Simulation summary

With r²SCAN shifted to the HSE06 gap + spin-orbit coupling, we obtain for PbInIO6 [P312, #149] a long-wavelength refractive index of 2.04, an electronic part of the relative permittivity (εel) of 4.18, a RI at 589 nm of 2.12, a long-wavelength Δn of 0.001, a refractive-index anisotropy at 589 nm of 0.012 and a νd of 16.
With r²SCAN+U, we obtain for SrCo2SbF8 [P-1, #2] a magnitude of the spin contribution to the cobalt magnetic moment in the presence of SOC of 2.25 μ_B and a total spin moment (SOC included) of 5.00 μB per formula unit.
Calculations on Sr2MgZn4Ge3 [P-4m2, #115] with r2SCAN meta-GGA yield a Drude plasma frequency of 3.47 eV, a Fermi velocity vF (rms) of 6.40 ×10⁵ m/s, a product of resistivity and mean free path of 29.0 ×10⁻¹⁶ Ω m², a minimum plasma energy ħω_p of 1.47 eV, a max. plasma freq. of 4.12 eV and an electrical resistivity times electron mean free path (ρ·λ) for transport along the best axis of 20.9 ×10⁻¹⁶ Ω m².
Calculations on SrLa3Pt8 [R3m, #160] with r2SCAN meta-GGA yield a G of 58.7 GPa, a Young modulus of 156 GPa, a Poisson's ratio of 0.33, a mass density of 14.3 g/cm^3, a modulus of hydrostatic compression of 150 GPa and a universal anisotropy of 0.17.
With r2SCAN meta-GGA, we obtain for GdIn [Pmmm] an elastic constant C44 of 52.5 GPa, an elastic constant C55 of 49.6 GPa and an elastic constant C66 of 38.7 GPa.
With r²SCAN+rVV10, we obtain for NaBiSnS3 [P21/m, #11] an electron effective mass m* of 0.40 m_e.
With r²SCAN+rVV10, we obtain for GeSi2As3 [C2/m] an electron effective mass m* of 0.35 m_e.
With r2SCAN meta-GGA, we obtain for Sr2BN2F [Pnma, #62] an effective mass of holes in the b direction of 0.94 m_e, a m*h,a of 1.4 m_e and a m*h,∥c of 2.9 m_e.
With r2SCAN meta-GGA, we obtain for Th2Hg [I4/mcm] an atomic volume of 29.6 Å³/atom. As measured, Th2Hg (I4/mcm) has a volume of 29.13 Å³/atom (diffraction).
With r²SCAN+rVV10, we obtain for MnH3C7O3 [P-1, #2] an O 2p PDOS per atom integrated over occupied states of 4.4 and a band center ε_2p − E_VBM of occupied O states of -5.98 eV.
Calculations on Ta3VMo8 [Immm] with r2SCAN meta-GGA yield an ε″ (interband, 3 eV) of 22 and an ε″ (interband, 5 eV) of 20.
Calculations on La3IrSb [Pnma, #62] with r²SCAN+rVV10 yield an EFG Vzz (Sb) of -2.27 ×10²¹ V/m², an EFG asymmetry (Sb) of 0.03, a magnitude of CQ(Sb) of 29.8 MHz and a highest pure quadrupole resonance frequency of antimony of 8.95 MHz.